Simulation summary

At the r2SCAN level, a Sn-on-Sb substitution in Sc4AsSbBi2 [P2/m] (1 in 4) shows a lattice constant a of 7.163 Å, a lattice constant b of 4.113 Å, a lattice constant c of 7.183 Å, a mean distance from the doped site to its 6 nearest neighbours of 2.888 Å and a change in volume per atom of 0.046 %.

At the r2SCAN level, Zn substituting for Mg in MgHf2Zr [P4mm] (1 in 9) shows a substitution energy of -0.25 eV.

According to r²SCAN+D3(BJ), InGa2BAs4 (11-20) [R3m] (9.8 Å film) (remark: doubtful: it includes the strain energy of another functional's geometry) has a surface energy of 0.56 J/m2.

At the r²SCAN+D3(BJ)-ATM level, a neutral vacant In site (site 2 of 2) in Sc3In3Ga2N8 (scandium indium gallium nitride) [C2/m] (48-atom cell) shows a net spin moment of the cell of 2.97 μB and a largest spin moment on one atom of 0.393 μB.

According to r2SCAN, the (100) surface of RhGa3 [P42/mnm] (16.2 Å film) has a surface energy of 1.43 J/m2.

According to LDA, Cd substituting for Mg (next to 12 Mg) in Mg3Sc2Ru [P4/mmm] (1 in 27) has a density of states within about 0.4 eV of the Fermi level of 0.478 states/eV per atom.

According to PBEsol, Sc4Pt2PdAg intermetallic [R-3m] has a density of states within about 0.4 eV of the Fermi level of 0.710 states/eV per atom.

At the HSE06 level, Ba5Cr5O14 (barium chromium oxide) [P-3m1] (remark: not the ground state) shows a calculated gap between filled and empty levels of 1.526 eV and a largest spin moment on one atom of 2.778 μB. Experiment gives Ba5Cr5O14 (P-3m1) an ordered moment of 1.4 μB (5-layer polytype, for Cr, 5 K, neutron powder diffraction).

At the HSE06+D3(BJ) level, ScTe3 [Cmcm] shows a calculated band gap of 0.00 eV.

At the r2SCAN level, Zr2PtNi2 intermetallic [P4/mbm] shows a volume of 15.7 Å³/atom.

At the rVV10 level, an Au-on-Pt substitution (site 3 of 3) in Pt3SnSeS7 [Cm] (16.7% Au) (remark: doubtful) shows a net spin moment of the cell of 0.486 μB and a largest spin moment on one atom of 0.100 μB.

According to PET-MAD-S 1.6 (machine-learned potential), LiBaInCl6 [P312] has a lowest optical phonon at the zone centre (negative if imaginary) of 57.64 cm⁻¹.

According to r2SCAN, a neutral native Mg interstitial in Na2MgZrSe4 (sodium magnesium zirconium selenide) [P2/m] (32-atom cell) has a largest shift of a host atom of 0.493 Å.

According to r2SCAN, the (0001) face of Cu3In2 intermetallic [P-3m1] (16.1 Å film) has a surface energy of 1.06 J/m2.

At the r²SCAN+D3(BJ)-ATM level, a neutral vacant N site (site 3 of 4) in Hf5VC2N4 [P3m1] (48-atom cell) (remark: doubtful: the cells may differ in a second way, such as a distortion that only some of them made, so their differences needn't come from the stated change) shows a density of states within about 0.4 eV of the Fermi level of 0.291 states/eV per atom.

According to r2SCAN, the (100) surface of YCuOSe [P4/nmm] (5.8 Å film) has a surface energy of 1.02 J/m2.